DFT results

Ni3PdAg (C2/c) by HSE → theoretical band gap E_g 0.0 eV
HfPtS4 (No. 164) by DD-RSH-CAM → theoretical band gap E_g 1.3 eV
Y2Ir2Cd (No. 71) by N12 → theoretical band gap E_g 0.0 eV
SrO2 (No. 63), same cell size and shape as CaO2 by GGA-PBEsol → theoretical band gap E_g 2.6 eV
ordered Sr0.25Ca0.75S (No. 123) by HSE → theoretical band gap E_g 3.4 eV
TaTe2 (No. 194), same cell size and shape as VTe2 by HSEsol → theoretical band gap E_g 0.0 eV [measured: unstrained TaTe2 (C2/m): band gap = 0 eV (metallic, no gap)]
NaLaSe2 (No. 166) by r²SCAN0 → theoretical band gap E_g 3.8 eV
Ag3Au (No. 194) by HSE → theoretical band gap E_g 0.0 eV
eta-AuSn4 (No. 68) by optB88-vdW → theoretical band gap E_g 0.0 eV
YVOSe2 (No. 12), at p = 5 GPa by HISS (remark: doubtful) → theoretical band gap E_g 0.6 eV
Sn2PAs (R3m) by r²SCAN → theoretical band gap E_g 1.0 eV
AlInSSe2 (No. 9) by DSH → theoretical band gap E_g 3.1 eV
MoP (P-6m2) by HSE → theoretical band gap E_g 0.0 eV [measured: band gap = 0 eV (a metal, no gap)]
HfTa3Nb2C6 (P3m1) by GGA-PBEsol → theoretical band gap E_g 0.0 eV
Sn4S6TeSe (No. 8) by HSE12s (remark: doubtful) → theoretical band gap E_g 0.2 eV
hexagonal diamond Si (P63/mmc), +1% biaxial strain in the (11-20) plane by GGA-PBEsol → theoretical band gap E_g 0.2 eV [measured: unstrained Si (4-layer polytype, P63/mmc): band gap = 1.2 eV (optical transmission)]
InPd5As (No. 123) by HSE → theoretical band gap E_g 0.0 eV
MgCdSSe (No. 25) by HSE03 → theoretical band gap E_g 2.4 eV
InAlGa2TeSe3 (Cm), -0.8% biaxial strain in the (100) plane by r²SCAN → theoretical band gap E_g 1.2 eV
Ca3Zr2TiN6 (No. 12) by r²SCAN → theoretical band gap E_g 0.6 eV
zinc-blende BP (F-43m) by r²SCAN+D4 → theoretical band gap E_g 1.4 eV [measured: band gap = 2.0 eV (adamantine, 300 K)]
lime (CaO) by PBEsol+D3(BJ) → theoretical band gap E_g 3.5 eV [measured: band gap = 6.9 eV (direct, from optical data)]
ScZrGa (No. 107), same cell size and shape as ScZrAl by HSE12 → theoretical band gap E_g 0.0 eV
Na2O (No. 136) by ωB97X → theoretical band gap E_g 7.0 eV
Sr2LaAgF8 (No. 139) by RS-DDH → theoretical band gap E_g 7.9 eV
Sr2Sc (No. 139) by HISS → theoretical band gap E_g 0.0 eV
MgNb2S6 (C2/m), on the lattice of MgV2S6 by HSE → theoretical band gap E_g 1.8 eV
PdCuMg2 (No. 123) by r²SCAN → theoretical band gap E_g 0.0 eV
Sc2SbS (C2/m) by DFT-LDA → theoretical band gap E_g 0.0 eV
Al2Se3 (No. 148) by DFT-LDA → theoretical band gap E_g 1.0 eV [measured: Al2Se3 (α): band gap = 3.1 eV]
Al4NP2As (No. 115) by r²SCAN → theoretical band gap E_g 1.3 eV
CsKNa2Te2 (No. 99) by HISS → theoretical band gap E_g 3.0 eV